DFT results

Crystal & Symmetry & System & Functional & Remark & Result & experiment \\
\hline
tetragonal Hf$_{5}$Cd$_{4}$Al & P4/mmm, No. 123 & biaxially strained by +1.5% in the (001) plane & mBEEF & - & near-Fermi-level density of states (DOS, window half-width ≈ 0.2 eV) 0.880 states/eV per atom & - \\
C6H5BrN2 & P-1 & - & rVV10 & doubtful & reciprocal of the direction-averaged inverse hole effective mass 3.574 m₀ & - \\
orthorhombic LaYScGaC & Pmmm, No. 47 & biaxially strained by -0.8% in the (001) plane & r²SCAN & - & cell volume per atom 22.6 Å³ per atom & - \\
orthorhombic PtAg$_{3}$Cu$_{4}$ & Pmm2, No. 25 & biaxially strained by +0.75% in the (010) plane & GGA-PBEsol & - & computed band gap E$_{g}$ 0.00 eV & - \\
trigonal FeC$_{6}$Ge$_{2}$N$_{6}$ & P$\bar{3}$, No. 147 & - & r²SCAN+rVV10 & - & mean nearest-neighbour (NN) spacing 1.323 Å; distance from iron to the closest atom in its first coordination shell 1.869 Å; first-shell Fe bond distance (max.) 1.869 Å & - \\
monoclinic Ag$_{8}$Al$_{2}$P & C2/m, No. 12 & keeping the Pd$_{8}$Al$_{2}$P lattice & LDA & - & near-Fermi-level density of states (DOS, window half-width ≈ 0.4 eV) 0.300 states/eV per atom & - \\
orthorhombic AgAlS$_{2}$ & Pna2$_{1}$, No. 33 & - & r²SCAN+SOC & - & cell volume per atom 21.3 Å³ per atom & AgAlS2 (P3m1): volume = 18.14 Å³/atom (diffraction) \\
Lu2S2Te & Immm & - & GGA-PBEsol & - & reciprocal of the direction-averaged inverse hole effective mass 0.292 m₀; G$_{VRH}$ 28.14 GPa; aggregate Young's modulus Y (VRH) 71.32 GPa; ν (Hill average) 0.267; longitudinal wave speed c$_{L}$ in a polycrystal 3.659 km s⁻¹ & - \\